Task: estimate the PET-OMAD-S (machine-learned potential) result for NbAgN2 (R-3m, rhombohedral).
Answer: atomic volume 13 Å³ per atom

Task: estimate the PET-OMat-S (machine-learned potential) result for GaInZnSe3Te (P1, triclinic) (P1 configuration, 100% heteroatomic pairs).
Answer: atomic volume 29 Å³ per atom

Q: What does PET-OMat-S (machine-learned potential) give for TiZnCu2S2Se2 (C2, monoclinic)?
A: The atomic volume is 21 Å³ per atom.

Task: estimate the r2SCAN result for NbTi2CrN4 (Cm, monoclinic) (spin-parallel state).
Answer: atomic volume 10 Å³ per atom

Task: estimate the MACE-MPA-0 (machine-learned potential) result for Ga3InLa4O12 (P-1, triclinic).
Answer: atomic volume 13 Å³ per atom

Q: What does PBEsol give for B2 PdMn (Pm-3m, cubic) (remark: not the ground state)?
A: The atomic volume is 14 Å³ per atom.
When it is measured, the volume is 15.63 Å³/atom (diffraction).

Q: What does rigid-ion Morse (force field) give for Al2TiO5 (Pnnm)?
A: The atomic volume is 12 Å³ per atom.

Q: What does LAK give for Ge2Sn3C3 (Pm, monoclinic)?
A: The atomic volume is 19 Å³ per atom.

Q: What does PBEsol give for PtCoMg4Ba2 (Pm, monoclinic)?
A: The atomic volume is 25 Å³ per atom.

Task: estimate the PBEsol result for In2Au2Sb (P-3m1, trigonal) (biaxially strained by -2% in the (0001) plane).
Answer: atomic volume 23 Å³ per atom

Q: What does PET-MAD-S 1.6 (machine-learned potential) give for Pd2Ta5 (I4/mmm, tetragonal) (under uniaxial strain of +3.6% in the [100] direction)?
A: The atomic volume is 17 Å³ per atom.

Task: estimate the PET-OMat-S (machine-learned potential) result for AlPt6Y2 (C2/m, monoclinic) (biaxially strained by -0.75% in the (001) plane).
Answer: atomic volume 18 Å³ per atom